Calculated properties

| Formula | Symmetry | System | measured | Theory | Remark | Net moment [μB/atom] |
|---|---|---|---|---|---|---|
| HfMn4P2 | Pmn2_1 | - | - | DFT (PBE) | - | 0.00 |
| Zn2Mn3O8 | C2/m | - | - | DFT (r2SCAN) | - | 0.69 |
| CrMnO4 | Cmmm | pressurized to 15 GPa | Mn0.5Cr0.5O2 (alloy, orthorhombically distorted rutile, CaCl2 type, Pnnm) at ambient pressure: saturation moment per atom = 0.107 μB | DFT (r2SCAN) | - | 0.17 |
| lanthanum vanadium trioxide (LaVO3) | Pm-3m | pressurized to 2 GPa | - | SCAN | - | 0.40 |
| CdMnSe2 | P3m1 | - | - | rSCAN | - | 1.25 |
| V6GaGe | Pm-3 | +2% equibiaxial strain in (001) | - | DFT (PBE) | - | 0.00 |
| manganese monoantimonide (MnSb) | P6_3/mmc | - | saturation moment per atom = 1.75 μB | RPBE | - | 1.59 |
| BaCrSb2 | I4/mmm | -1.5% [001] uniaxial strain | - | DFT (PBE) | - | 0.00 |
| ScCuCr3O8 | P6_3mc | - | - | DFT (r2SCAN) | - | 0.46 |
| HgCo5O8 | F-43m | - | - | PBE+U | - | 0.21 |
| ScVAs2 | R-3m | - | - | revPBE | - | 0.42 |
| ZrVCl6 | Fm-3m | - | - | DFT (PBE) | not the ground state | 0.38 |